First-principles data

PBE+D3(BJ) predicts that klockmannite copper(II) selenide (P63/mmc starting geometry) has a unit-cell edge length a of 3.984 Å, a length of lattice vector c of 17.23 Å, a density ρ of 5.994 g/cm³, an avg. NN distance rNN of 2.360 Å and a min. NN distance for Cu of 2.300 Å. In the lab, it shows a = 3.94, c = 17.25 Å (covellite type (B18)) and a density of 5.99 g/cm³ (298 K).
DFT-PBE predicts that SnSi5C6 (P3m1) (+0.75% biaxial strain parallel to (0001)) has a unit-cell edge length a of 3.200 Å, a length of lattice vector c of 15.65 Å, a density ρ of 3.962 g/cm³, an avg. NN distance rNN of 1.910 Å, a smallest first-neighbour distance of carbon of 1.858 Å and a maximum first-shell C–neighbour separation r_max of 2.067 Å.
DFT-PBEsol gives K4AlTaCl12 (R-3m) a unit-cell edge length a of 6.936 Å, a length of lattice vector c of 34.91 Å, a density ρ of 2.705 g/cm³ and an avg. NN distance rNN of 2.511 Å.
DFT-PBE predicts that a 2D sheet of tin monoxide has a unit-cell edge length a of 3.846 Å, an avg. NN distance rNN of 2.255 Å, a thickness between the outermost atoms of 2.356 Å, a smallest first-neighbour distance of oxygen of 2.255 Å and a maximum first-shell O–neighbour separation r_max of 2.255 Å.
PBE+U predicts that Fe3Cr2InO9 (Cmcm) has a unit-cell edge length a of 9.845 Å, a b of 5.690 Å and a length of lattice vector c of 12.12 Å.
DFT-PBEsol predicts that CuNiCo (P3m1) has a unit-cell edge length a of 2.462 Å, a length of lattice vector c of 6.098 Å, a density ρ of 9.396 g/cm³ and an avg. NN distance rNN of 2.434 Å.
DFT-PBE gives C15 Fe2Y (Fd-3m) (-1.5% biaxial strain parallel to (111)) a unit-cell edge length a of 7.232 Å, a density ρ of 7.048 g/cm³, an avg. NN distance rNN of 2.688 Å, a smallest first-neighbour distance of yttrium of 2.975 Å, a maximum first-shell Y–neighbour separation r_max of 3.167 Å and a relative change in the (111) interplanar spacing of 1.267 %. As measured, unstrained Fe2Y (MgCu2 type (C15), Fd-3m) has a = 7.363 Å.
DFT-r2SCAN gives antiperovskite InSc3B (Pm-3m) (at a pressure of 12 GPa) a unit-cell edge length a of 4.508 Å, a density ρ of 4.721 g/cm³, an avg. NN distance rNN of 2.441 Å, a smallest first-neighbour distance of boron of 2.254 Å, a maximum first-shell B–neighbour separation r_max of 2.254 Å and a relative change in volume ΔV/V0 of -11.05 %. As measured, InSc3B (Pm-3m) at ambient pressure has a = 4.56 Å (diffraction).
DFT-PBEsol gives Rb2PtCl4 (P4/mmm) (+3% uniaxial strain along [110]) (remark: doubtful) a unit-cell edge length a of 7.218 Å and an average transverse strain of -1.024 %.
DFT-PBE gives Ni2FeMn (Pmmm) (-3.6% [001] uniaxial strain) a unit-cell edge length a of 2.603 Å, a b of 3.524 Å, a length of lattice vector c of 5.078 Å, a density ρ of 8.134 g/cm³, an avg. NN distance rNN of 2.518 Å and a smallest first-neighbour distance of nickel of 2.505 Å.
DFT-PBEsol predicts that a 2D sheet of SnHfSeS3 (uniaxially strained by +1% along a shortest lattice vector) has a unit-cell edge length a of 7.325 Å, a b of 12.76 Å, an avg. NN distance rNN of 2.568 Å, a thickness between the outermost atoms of 3.281 Å, a smallest first-neighbour distance of selenium of 2.666 Å and a maximum first-shell Se–neighbour separation r_max of 2.713 Å.
DFT-PBEsol gives HfPtSi (Pnma) (+1% biaxial strain in the (001) plane) a unit-cell edge length a of 6.590 Å, a b of 3.904 Å, a length of lattice vector c of 7.441 Å, a density ρ of 13.94 g/cm³, an avg. NN distance rNN of 2.547 Å and a smallest first-neighbour distance of hafnium of 2.725 Å. As measured, HfPtSi (Pnma) has a = 6.55, b = 3.881, c = 7.505 Å (quoted from experiment, on the paper's own axes).